Computed values

Calculations on SrMg2PtGa (space group I4mm) with DFT-LDA yield an average volume per atom of 21.8 Å³/atom.
Calculations on Ti2W5 (space group R-3m) with r²SCAN yield an average volume per atom of 15.9 Å³/atom.
Calculations on As6Ba3N8O6 (space group P-3) with GGA-PBEsol yield an average volume per atom of 14.7 Å³/atom.
With r²SCAN, we obtain for K5NaO2Po (space group P4/mmm) an average volume per atom of 32.0 Å³/atom.
With GGA-PBEsol, we obtain for CaGa4O8Zn (space group F-43m) an average volume per atom of 11.1 Å³/atom.
With PET-MAD-S 1.6 (machine-learned potential), we obtain for beta-MoGe2 (space group I4/mmm) (-1.2% uniaxial strain along [100]) an average volume per atom of 14.9 Å³/atom. Experimentally, unstrained MoGe2 (Pnma) has a volume of 15.65 Å³/atom (diffraction).
With GGA-PBEsol, we obtain for GaInMg5 (space group P4/mmm) an average volume per atom of 22.3 Å³/atom.
With GGA-PBEsol, we obtain for Hf2O8SiTi (space group I-4m2) an average volume per atom of 11.3 Å³/atom.